Simulation summary

## MnCo2B2 (Cmmm, No. 65)
r²SCAN results
volume: 9.2 Å³ per atom

## In7Si2 (Cmcm, No. 63)
r²SCAN results
volume: 25.2 Å³ per atom

## Ba4Lu2O4(O2)3 (P-1, No. 2)
HSE06 results
volume: 17.0 Å³ per atom

## MgMoO (P4/mmm)
r²SCAN results
volume: 11.8 Å³ per atom

## Sr2Al2O5 (Cc, No. 9)
r²SCAN results
volume: 13.6 Å³ per atom

## Hf3TaRh (I4mm)
GGA-PBEsol results
volume: 18.7 Å³ per atom

## Zr2SnO6 (P21/c, No. 14)
r²SCAN+rVV10 results
volume: 11.7 Å³ per atom

## YNb3C3 (P1, No. 1)
GGA-PBEsol results
volume: 13.6 Å³ per atom

## NiPdF4 (P21/c, No. 14)
r²SCAN+U results
volume: 11.3 Å³ per atom

## Ni2GeTe5 (P21/m, No. 11)
r²SCAN+rVV10 results
volume: 23.6 Å³ per atom

## CrMn4C3 (Cmcm)
r²SCAN results
volume: 9.9 Å³ per atom

## RbNaCoMnSe3 (C2/m)
r²SCAN results
volume: 27.9 Å³ per atom

## CaGa5Si3 (P21/m, No. 11)
r²SCAN results
volume: 20.1 Å³ per atom

## Al2Ti3O5 (C2/c, No. 15)
r²SCAN+U results
volume: 10.2 Å³ per atom

## Al2SiO5 (Cmcm, No. 63)
HSE06 results
volume: 9.2 Å³ per atom
experimental value: Al2SiO5 (P-1): volume 9.17 Å³/atom (298 K, diffraction)

## Ti2CuSn (I4/mmm, No. 139)
r²SCAN results
volume: 16.7 Å³ per atom

## AuWSiTe3 (P-1), no spin
r²SCAN+rVV10 results
volume: 26.6 Å³ per atom

## CsRb2In6 (I4/mmm)
r²SCAN results
volume: 41.9 Å³ per atom

## CuScO (P-3, No. 147)
r²SCAN results
volume: 13.0 Å³ per atom

## Co10Be11Al5 (P4/mmm, No. 123)
GGA-PBEsol results
volume: 9.4 Å³ per atom

## beta-VO(PO4) (Pnma)
r²SCAN results
volume: 11.9 Å³ per atom
experimental value: volume 11.87 Å³/atom (diffraction)

## NiIr3Sb12 (R-3, No. 148)
r²SCAN results
volume: 25.2 Å³ per atom

## InTe2 (Cmce, No. 64)
r²SCAN+rVV10 results
volume: 36.1 Å³ per atom

## GdCu3O3 (P2/c)
r²SCAN results
volume: 13.9 Å³ per atom